{"formula": "AlPd₄", "sg": "P2₁3, No. 198", "xc": "r2SCAN+rVV10", "bulk modulus [GPa]": 185}
{"formula": "NiLi₂O₃", "sg": "C2/m, No. 12", "xc": "r2SCAN+U+rVV10", "bulk modulus [GPa]": 138}
{"formula": "FePd4", "sg": "I4/m", "xc": "DFT (r2SCAN)", "bulk modulus [GPa]": 184}
{"formula": "V₄MnNiO₁₂", "sg": "P1̄, No. 2", "xc": "r2SCAN+U", "bulk modulus [GPa]": 72}
{"formula": "AgInCr4S8", "sg": "F-43m", "xc": "DFT (r2SCAN)", "bulk modulus [GPa]": 88}
{"formula": "alpha-titanium aluminum carbide 312", "xc": "DFT (r2SCAN)", "bulk modulus [GPa]": 169, "measured": "bulk modulus = 165 GPa (295 K)"}
{"formula": "Cs2CoO3", "sg": "Cmce", "xc": "DFT (r2SCAN)", "bulk modulus [GPa]": 31}
{"formula": "ordered GeSe₀.₇₅S₀.₂₅", "sg": "P1̄, No. 2", "xc": "r2SCAN+D4", "bulk modulus [GPa]": 26}
{"formula": "Fe₆NaGe₆", "sg": "P6/mmm, No. 191", "xc": "DFT (r2SCAN)", "bulk modulus [GPa]": 109}
{"formula": "ZrBa₂O₄", "sg": "Pbam, No. 55", "xc": "DFT (r2SCAN)", "bulk modulus [GPa]": 105}
{"formula": "InLa₃C", "sg": "Pm3̄m, No. 221", "xc": "r2SCAN+rVV10", "bulk modulus [GPa]": 60}
{"formula": "Au₈Rh", "sg": "I4/mmm, No. 139", "xc": "r2SCAN+rVV10", "bulk modulus [GPa]": 176}